Formula, Space group, Case, Theory, Remark, Result, measured
zinc-blende GaN, F-43m, -, HSE06 hybrid DFT, -, theoretical energy gap 3.1 eV, "band gap 3.23 eV (zincblende, direct, modulated photoreflectance)"
CaAuAl, "Pnma, #62", "neutral Ca-on-Au antisite, 24 atoms per supercell", r2SCAN meta-GGA, -, average outward movement of the atoms coordinating the defect site 0.298 Å; largest atomic shift in the host crystal 0.368 Å, -
Na3SbCo2O6(010) surface, "C2/m, #12", thickness t = 13.6 Å, r2SCAN meta-GGA, -, average nearest-neighbor distance 2.096 Å; separation of the film's two opposite outermost atomic planes 12.66 Å; min. internuclear distance 1.968 Å, -
YSc4In2N7, "C2/m, #12", -, r2SCAN meta-GGA, -, formation energy -1.5 eV atom⁻¹, -
Ta3IrRh2, "P4/mmm, #123", -, DFT (PBEsol), -, lowest optical phonon frequency at Γ (imaginary shown as negative) 71.43 cm⁻¹, -
BaZrO3, "I4/mcm, #140", -, HSE06 hybrid DFT, doubtful: two programs disagree under PBEsol, Θ_D (elastic) 533.1 K, "BaZrO3 (Pm-3m): Debye temperature 544 K (from elastic constants, ultrasonic pulse echo)"
Ba2Sr2Zn3F14, "P3, #143", -, r2SCAN meta-GGA, -, formation energy -3.5 eV atom⁻¹, -
Zr5Te6, "P-3m1, #164", "Na replacing Zr (site 1 of 4), substitution level 1/15", HSE06 hybrid DFT, -, density of states N(E) averaged over approximately E_F ± 0.4 eV 0.479 states/eV per atom, -